Computed values

## CoPtNi5 (R3m), (11-20) surface, 3.8 Å film
r2SCAN results
remark: doubtful: it includes the strain energy of another functional's geometry
surface energy: 2.21 J/m²

## Y5PtTe4 (I4/mmm), (110) surface, 11.9 Å film
PBEsol results
surface energy: 0.55 J/m²

## HgZn2Te3 (I-4m2)
Stillinger-Weber (force field) results
bulk modulus: 48 GPa

## Mo3VS4Te4 (Pm), tellurium-site iodine (site 3 of 4), substituted fraction x = 1/8
HSE06+D3(BJ) results
density of states within about 0.4 eV of the Fermi level: 0.211 states/eV per atom

## ZrIrAs (P31m), Ge substituting for As (next to 3 Ir and 6 Zr), 1 in 9
MS-B86bl results
remark: doubtful: the average over energy may be far from the value at the Fermi level itself, and can even change the other way
density of states within about 0.4 eV of the Fermi level: 0.588 states/eV per atom

## stannite Cu2ZnGeS4 (I-42m), Pb substituting for Zn, 1 in 4
PBEsol results
substitution energy: 1.84 eV

## Ga2Al2B2As5P (C2)
PET-OMAD-S (machine-learned potential) results
shear modulus (Hill average): 48.44 GPa
Young's modulus (Hill average): 122.1 GPa
highest zone-centre vibration of the computed cell: 594.7 cm⁻¹
energy of mixing from GaAlBP3 and GaAlBAs3 in the Imm2 structure: 6.872 meV/atom
Poisson's ratio (Hill average): 0.261
Vickers hardness (empirical estimate): 7.314 GPa

## Y6Al2N (Fm-3m), neutral aluminum vacancy, 36 atoms per supercell, pure elements as reference
r2SCAN results
formation energy: 3.36 eV

## KNaGe2As2(11-20) surface (P3m1), t_film = 3.8 Å
PBEsol+D3(BJ) results
calculated band gap: 0.91 eV

## Ba2CuZn(11-20) surface (R3m), t_film = 8.9 Å
vdW-DF results
density of states within about 0.2 eV of the Fermi level: 0.778 states/eV per atom

## InSiTe3, indium-site gallium in a sheet, substituted fraction x = 1/6
HSE06 results
ionization energy: 5.68 eV

## Ge3Si3N8 (Cc), neutral nitrogen vacancy (site 6 of 8), 28 atoms per supercell, pure elements as reference
MACE-MPA-0 (machine-learned potential) results
formation energy: 3.54 eV

## MgAgSn (F-43m)
PET-MAD-S 1.6 (machine-learned potential) results
shear modulus (Hill average): 23.52 GPa
Young's modulus (Hill average): 62.46 GPa
elastic constant C11: 82.59 GPa
elastic constant C12: 49.57 GPa
elastic constant C44: 29.81 GPa
Poisson's ratio (Hill average): 0.328

## K2AgAuC4 (Pmmm)
r2SCAN results
volume: 24.6 Å³ per atom

## La2OSe2(100) surface (Cmc21), t_film = 4.2 Å
LDA results
calculated smallest direct gap: 2.727 eV

## VSe5 (Cmcm), 2D slab, 2-layer-thick film
rVV10 results
cleavage energy: 0.36 J/m²

## FeRh2Ge(100) surface (I4/mmm), t_film = 7.9 Å
r2SCAN results
surface energy: 1.94 J/m²

## stannite Ag2ZnSnS4
HSE06 results
calculated band gap: 1.44 eV

## Pt10In5Ga (P2/m)
LDA results
calculated band gap: 0.00 eV

## Ba2MnS3 (Pnma)
mBEEF results
remark: not the ground state
largest spin moment on one atom: 4.377 μB
observed: ordered moment = 3.38 μB (orthorhombic Pnma, single crystal, for Mn, 4 K, single-crystal neutron diffraction)

## WC-type ZrSe
r2SCAN results
density of states within about 0.4 eV of the Fermi level: 0.149 states/eV per atom

## Ba4As2O (I4mm), (100) surface, 5.1 Å film
SCAN+rVV10 results
remark: doubtful: it includes the strain energy of another functional's geometry
surface energy: 0.47 J/m²

## Ba3SeO6 (R-3), barium-site cesium (6-fold site), substituted fraction x = 1/9
r2SCAN results
lattice constant a: 6.241 Å
lattice constant c: 14.51 Å
mean distance from the doped site to its 6 nearest neighbours: 2.721 Å
change in volume per atom: 3.011 %

## Ba2PtAs2(010) surface (C2/m), t_film = 4.3 Å
vdW-DF3-opt1 results
electron affinity: 2.49 eV